First-principles data

DFT-r2SCAN run on monoclinic ordered Cd0.5Hg0.5S [Cm, #8], under uniaxial strain of -1% in the [100] direction finished: mh* (harmonic average over directions) = 0.235 m_e, E(ε) − E(0) = 0.407 meV/atom, uniaxial stress σ (positive in tension) = -0.450 GPa
DFT-PBEsol run on rhombohedral ordered Sc0.5In0.5N [R-3m, #166] finished: mh* (harmonic average over directions) = 0.403 m_e, G_VRH = 109.9 GPa, VRH-averaged elastic modulus E = 277.9 GPa, single-crystal elastic constant C11 = 384.0 GPa, single-crystal elastic constant C12 = 114.4 GPa
DFT (LDA) run on trigonal ordered Sc0.25Al0.75N [P3m1, #156] finished: mh* (harmonic average over directions) = 1.315 m_e
DFT (LDA) run on trigonal Ge2Ga2O5 [P-3m1, #164], at 1 GPa finished: mh* (harmonic average over directions) = 0.985 m_e
DFT-PBE run on monoclinic ordered GaP0.875Sb0.125 [Cm, #8], +4.5% [010] uniaxial strain, lateral dimensions fixed (remark: doubtful: the gap is so narrow that the bands may be inverted) finished: mh* (harmonic average over directions) = 0.206 m_e
rSCAN run on rhombohedral thallium arsenic selenide [R3m, #160], keeping the Tl3AsS3 lattice finished: mh* (harmonic average over directions) = 0.331 m_e
GFN1-xTB (tight binding) run on Ge2Si3 [C2/m], +1% biaxial strain in the (001) plane (remark: doubtful: the gap is so narrow that the bands may be inverted) finished: mh* (harmonic average over directions) = 0.221 m_e
DFT-PBE run on hexagonal LaYH6O6 [P-6, #174], ε_biax = +1.2% in the (0001) plane finished: mh* (harmonic average over directions) = 1.051 m_e
DFT-r2SCAN run on monoclinic Pb6S3SeTe2 [C2/m, #12] (remark: doubtful) finished: mh* (harmonic average over directions) = 0.149 m_e
DFT-PBEsol run on orthorhombic copper aluminum oxide [Pna21, #33], ε_biax = +3% in the (010) plane, all other strains zero (remark: doubtful) finished: mh* (harmonic average over directions) = 5.601 m_e [experimental value: unstrained CuAlO2 (delafossite 3R, R-3m): hole mass = 0.6 m_e (single crystal, in the basal plane, 300 K, ARPES)]
DFT-PBEsol run on orthorhombic Hf2SnGeO8 [Cmmm, #65], ε_biax = +1.5% in the (010) plane finished: mh* (harmonic average over directions) = 1.737 m_e, E(ε) − E(0) = 9.060 meV/atom, average in-plane stress (σxx + σyy)/2 (tensile > 0) = 8.455 GPa
DFT-PBEsol run on rhombohedral Y2PbSnO6 [R-3, #148] (remark: doubtful) finished: mh* (harmonic average over directions) = 7.569 m_e
DFT-r2SCAN run on trigonal ordered GaP0.5As0.5 [P3m1, #156], keeping the Al2PAs lattice finished: mh* (harmonic average over directions) = 0.182 m_e
DFT-PBEsol run on cotunnite (lead chloride) [Pnma, #62], ε_biax = +4.5% in the (001) plane (remark: doubtful) finished: mh* (harmonic average over directions) = 3.656 m_e
r²SCAN+D3(BJ) run on rhombohedral PbHgTe2 [R3m, #160] finished: mh* (harmonic average over directions) = 0.422 m_e
DFT-PBEsol run on orthorhombic SnGe3Si2N8 [Imm2, #44], ε_biax = +2% in the (001) plane, all other strains zero (remark: doubtful) finished: mh* (harmonic average over directions) = 0.946 m_e
DFT-PBE run on LaGaSc2O6 [R3], -2.4% biaxial strain in the (10-10) plane finished: mh* (harmonic average over directions) = 1.877 m_e, E(ε) − E(0) = 10.80 meV/atom, average in-plane stress (σxx + σyy)/2 (tensile > 0) = -6.008 GPa
DFT (LDA) run on PbSnO2 [Pma2] finished: mh* (harmonic average over directions) = 1.194 m_e
DFT-PBEsol run on trigonal InScAlN3 [P3m1, #156] finished: mh* (harmonic average over directions) = 0.705 m_e
PBE+D3(BJ) run on monoclinic AgH4AsO4 [P2/m, #10] finished: mh* (harmonic average over directions) = 1.380 m_e
r²SCAN+D3(BJ) run on monoclinic WMo3S6Se2 [Cm, #8], ε_biax = +3% in the (100) plane finished: mh* (harmonic average over directions) = 0.662 m_e, E(ε) − E(0) = 26.74 meV/atom, average in-plane stress (σxx + σyy)/2 (tensile > 0) = 7.503 GPa
DFT-r2SCAN run on monoclinic GeSi2O6 [C2, #5], ε_biax = -0.5% in the (001) plane (remark: doubtful) finished: mh* (harmonic average over directions) = 3.368 m_e
DFT-PBE run on orthorhombic tantalum pentoxide [Cmmm, #65], under uniaxial strain of -3% in the [100] direction (remark: doubtful) finished: mh* (harmonic average over directions) = 2.305 m_e
DFT (LDA) run on rhombohedral Li2TaNbO6 [R3, #146] finished: mh* (harmonic average over directions) = 2.133 m_e
PBE+U run on orthorhombic SrPbTi2O6 [Imm2, #44], under uniaxial strain of +1.5% in the [001] direction finished: mh* (harmonic average over directions) = 1.183 m_e
DFT-r2SCAN run on PbZrO3 [Amm2], +2% uniaxial strain along [010], other dimensions held finished: mh* (harmonic average over directions) = 0.624 m_e, E(ε) − E(0) = 4.078 meV/atom, uniaxial stress σ (positive in tension) = 4.757 GPa
DFT-PBE run on monoclinic YSc3AlN5 [Cm, #8] (remark: doubtful: the gap is so narrow that the bands may be inverted) finished: mh* (harmonic average over directions) = 0.417 m_e
DFT-r2SCAN run on CdMgSSe [P3m1], +1.5% uniaxial strain along [1-100], other dimensions held finished: mh* (harmonic average over directions) = 0.478 m_e
DFT (LDA) run on Sc2GaAlO6 [P-6m2], -1% biaxial strain in the (0001) plane finished: mh* (harmonic average over directions) = 1.146 m_e, E(ε) − E(0) = 2.543 meV/atom, average in-plane stress (σxx + σyy)/2 (tensile > 0) = -3.724 GPa
DFT-r2SCAN run on Sr2HfZrO6 [Amm2] (remark: doubtful) finished: mh* (harmonic average over directions) = 1.476 m_e
DFT-PBE run on monoclinic Cd2YNbO6 [Cc, #9] (remark: doubtful) finished: mh* (harmonic average over directions) = 3.323 m_e
PBE+D3(BJ) run on InGa3Se4 [P3m1] finished: mh* (harmonic average over directions) = 0.175 m_e